{"compound": "PbGd15O24", "space_group": "P1", "method": "HSE", "computed band gap [eV]": 2.46}
{"compound": "Cs1 O4 Os1", "space_group": "Pbcn", "system": "(101) slab", "method": "r²SCAN+rVV10", "remark": "perhaps lowered by a distortion", "surface energy [J/m²]": 0.09}
{"compound": "Ni7 Si1", "space_group": "P4/mmm", "system": "(112) slab", "method": "r²SCAN", "surface energy [J/m²]": 2.33}
{"compound": "Al1 Mn2 O8 Sc3", "space_group": "P213", "method": "r²SCAN+U", "formation energy [eV per atom]": -3.22}
{"compound": "CuReO4", "space_group": "Pnma", "system": "(010) surface", "method": "r²SCAN+U+rVV10", "remark": "may be polar", "surface energy [J/m²]": 0.70}
{"compound": "Al2 Cd2 Hf8 N5", "space_group": "R3m", "method": "r²SCAN", "shear modulus [GPa]": 101, "Young's modulus [GPa]": 251}
{"compound": "InSnF7", "space_group": "P21", "method": "r²SCAN+rVV10", "bulk modulus [GPa]": 53}
{"compound": "Y7Te8I5", "space_group": "P1", "method": "r²SCAN+rVV10", "shear modulus [GPa]": 17, "Young's modulus [GPa]": 42}
{"compound": "Ca1 Ni4 Sr2", "space_group": "R-3m", "method": "r²SCAN+rVV10", "volume [Å³ per atom]": 23.2}
{"compound": "γ-Ca2SiO4", "system": "site: Ca1", "method": "an estimate of Ce³⁺'s light (r²SCAN+U ΔSCF and a learned potential's force constants, scaled to measurement)", "estimated energy of Ce³⁺'s 5d-4f emission [eV]": 2.16}
{"compound": "As1 Ru1 Te1", "space_group": "P21/c", "system": "point defect H_i", "method": "the study of a defect (r²SCAN+rVV10, against HSE06's band edges)", "defect's formation energy in mid-gap, under the growth that favours it [eV]": 1.48}
{"compound": "O6 Si2 Sr1 V1", "space_group": "C2/c", "method": "r²SCAN+U", "formation energy [eV per atom]": -3.06}
{"compound": "Ag16In15CmSe16S16", "space_group": "P2", "method": "r²SCAN+rVV10", "density [g/cm³]": 5.47, "energy above competing phases [meV/atom]": 27, "cohesive energy [eV/atom]": 3.48}
{"compound": "Br4 I2 Rb1 Ta1", "space_group": "Ama2", "method": "r²SCAN+rVV10", "formation energy [eV per atom]": -1.14}
{"compound": "Fe2 Sc1 Sn1", "space_group": "I4/mmm", "method": "r²SCAN", "magnetic moment [μB per atom]": 0.00}
{"compound": "ScNi4As2", "space_group": "P42/mnm", "method": "r²SCAN", "mean energy of a set of vacancies [eV]": 1.06}
{"compound": "In2 Ni2 Sn1", "space_group": "P3m1", "system": "(11-20) slab, sites: 2", "method": "the study of adsorption in the RPA (on RPBE's orbitals and structures)", "energy of CO on one atom less that at its best other site, in the RPA [eV]": -0.40}
{"compound": "Be1 Ge2 N40 Si28", "space_group": "Pm", "method": "r²SCAN", "magnetic moment [μB per atom]": 0.00}
{"compound": "CdAs2O6", "space_group": "P63/mcm", "lab value": "CdAs2O6 (P-31m): volume = 10.91 Å³/atom (293 K, diffraction)", "method": "r²SCAN+rVV10", "volume [Å³ per atom]": 11.0}
{"compound": "Ho1 Na1 Se2", "space_group": "R-3m", "method": "DD-r²SCANH", "remark": "4f levels left out", "computed band gap [eV]": 3.21}
{"compound": "YWO4", "space_group": "Cmmm", "system": "(010) surface", "method": "r²SCAN+U", "ionization energy [eV]": 5.29}
{"compound": "Cu5 Li1 P2 S8", "space_group": "Pm", "method": "r²SCAN", "magnetic moment [μB per atom]": 0.00}
{"compound": "C3 V4 Zn2", "space_group": "P-3m1", "method": "r²SCAN", "magnetic moment [μB per atom]": 0.00}
{"compound": "As3 Bi1 O9", "space_group": "Cc", "method": "HSE", "computed least direct gap [eV]": 4.70, "computed band gap with spin-orbit coupling [eV]": 4.30}